DFT results

[SCAN] GaAlBAs3 in No. 8: formation energy = -0.2 eV per atom
[WC] Mn2RhSe4 in No. 12, parallel spin alignment: net magnetic moment = 0.8 μB per atom
[TASK] W3VMn8 in P3m1, -1.2% biaxial strain in the (0001) plane: density of states within about 0.4 eV of the Fermi level = 1.231 states/eV per atom
[r²SCAN] W8Co in No. 139 (remark: doubtful: two programs disagree under PBEsol): density of states within about 0.2 eV of the Fermi level = 0.623 states/eV per atom, largest spin moment on one atom = 1.908 μB
[GGA-PBEsol] Mg2Y2O5 in P63/mmc: bulk modulus = 126 GPa
[PBEsol+DMFT] TiSnPtTe6 in No. 8: theoretical band gap = 0.0 eV
[MACE-MPA-0 (machine-learned potential)] Y6In2O in Fm-3m: volume = 26 Å³ per atom
[GGA-PBEsol] YSc2InN4 in No. 47: bulk modulus = 191 GPa
[GGA-PBEsol] ilmenite cadmium metastannate, uniaxial strain ε = +1.2% along [1-100] (remark: doubtful): hole mass (harmonic mean over directions) = 2.739 m_e
[HSE] C24H56BiI9N4 in No. 2, uniaxial strain ε = +1.5% along [010]: theoretical band gap = 2.9 eV [experiment: unstrained C24H56BiI9N4 (P-1): optical gap 1.58 eV (absorption onset)]
[GGA-PBEsol] Sr2ScAuO6 in No. 225, pressure: 6 GPa (remark: doubtful): hole mass (harmonic mean over directions) = 2.030 m_e
[PET-OMAD-S+D3(BJ) (machine-learned potential)] LaOBr in P4/nmm (remark: doubtful: it relaxed to a cell whose proportions differ from the given one's by over 8%): volume = 20 Å³ per atom [experiment: volume 21.07 Å³/atom (diffraction)]
[HISS] Mn2Ir2Co2GaSi in P-4m2, +1.5% biaxial strain in the (001) plane: net magnetic moment = 1.3 μB per atom
[r²SCAN] MgV2O4 in R3m (remark: not the ground state): volume = 11 Å³ per atom [experiment: MgV2O4 (Fd-3m): volume 10.66 Å³/atom (diffraction)]
[HSE] Fe3Co3Ni in No. 107 (remark: doubtful: it includes the strain energy of another functional's geometry): formation energy = -0.1 eV per atom
[PBEsol+DMFT] orthorhombic strontium molybdate(IV), sheared by +6.75% between the [100] and [001] axes: theoretical band gap = 0.0 eV